According to MACE-MPA-0 (machine-learned potential), filled skutterudite LaFe4As12 (No. 204) has a volume of 17.0 Å^3/atom.

At the PBE level, Hf4WC5 (No. 166) (+2.4% [0001] uniaxial strain) shows a volume of 12.0 Å^3/atom.

According to PBEsol, SnSi3O8 (No. 71) has a volume of 8.9 Å^3/atom.

According to PET-OMat-S (machine-learned potential), MnPtNi (No. 156) (remark: not the ground state) has a volume of 13.6 Å^3/atom.

At the PBEsol level, PdNi (No. 166) shows a volume of 12.7 Å^3/atom.

At the PET-OMAD-S (machine-learned potential) level, Ta3C2 (R3m) shows a volume of 12.6 Å^3/atom.

At the revPBE+D3(BJ) level, Mg3CdS4 (No. 215) shows a volume of 22.8 Å^3/atom.

According to rev-vdW-DF2, Na2Co3F8 (No. 166) has a volume of 13.1 Å^3/atom.

At the MACE-MPA-0 (machine-learned potential) level, TiSiO4 (titanium orthosilicate) (No. 5) (ε_biax = +0.5% in the (100) plane) shows a volume of 18.6 Å^3/atom.

According to MACE-MPA-0 (machine-learned potential), AlTaO4 (aluminum tantalate) (No. 60) has a volume of 10.3 Å^3/atom. Measurements on AlTaO4 (Pbcn) find a volume of 10.06 Å³/atom (diffraction).

According to r2SCAN, Sn2SiGe3 (No. 8) has a volume of 26.1 Å^3/atom.

At the MACE-MPA-0 (machine-learned potential) level, Co2AlSi2 (No. 164) shows a volume of 12.4 Å^3/atom.

At the PET-OMat-S (machine-learned potential) level, Hf3ZrC4 (No. 166) (-0.75% [0001] uniaxial strain) shows a volume of 12.6 Å^3/atom.

At the optB88-vdW level, CaH2GeO4 (I-42d) (at 6 GPa) shows a volume of 9.9 Å^3/atom.

At the rev-vdW-DF2 level, zabuyelite (lithium carbonate) (ε_biax = +0.8% in the (001) plane) shows a volume of 10.0 Å^3/atom. When unstrained Li2CO3 (C2/c) is measured, the volume is 9.74 Å³/atom (diffraction).

According to PBE, FeNi4 (No. 12) (-0.8% [100] uniaxial strain) has a volume of 11.0 Å^3/atom.

At the PBE level, HfZrSe4 (Pc) (-1% biaxial strain in the (010) plane) shows a volume of 23.0 Å^3/atom.

According to r2SCAN, Li2AuGe (No. 216) (under 1.5 GPa pressure) has a volume of 14.4 Å^3/atom. In the lab, Li2AuGe (F-43m) at ambient pressure shows a volume of 14.68 Å³/atom (diffraction).

At the PBE level, La2FeAl8 (No. 123) shows a volume of 20.0 Å^3/atom.

According to PBE, Sc5InN6 (No. 10) (ε_biax = +2.4% in the (001) plane) has a volume of 12.2 Å^3/atom.

At the GFN1-xTB (tight binding) level, Si (silicon) (No. 217) (+2.4% [001] uniaxial strain) shows a volume of 24.4 Å^3/atom. In experiments on unstrained Si (Fd-3m), the volume is 20.02 Å³/atom (298 K, diffraction).

At the SevenNet-0 (machine-learned potential) level, TaV4N5 (R-3m) (at 8 GPa) (remark: doubtful: it relaxed to a cell whose proportions differ from the given one's by over 8%) shows a volume of 8.8 Å^3/atom.

At the MS2 level, moncheite (platinum ditelluride) shows a volume of 24.0 Å^3/atom. Measurements on PtTe2 (P-3m1) find a volume of 24.43 Å³/atom (diffraction).

According to PBE+D3(BJ), PdTeSe (No. 156) has a volume of 21.3 Å^3/atom.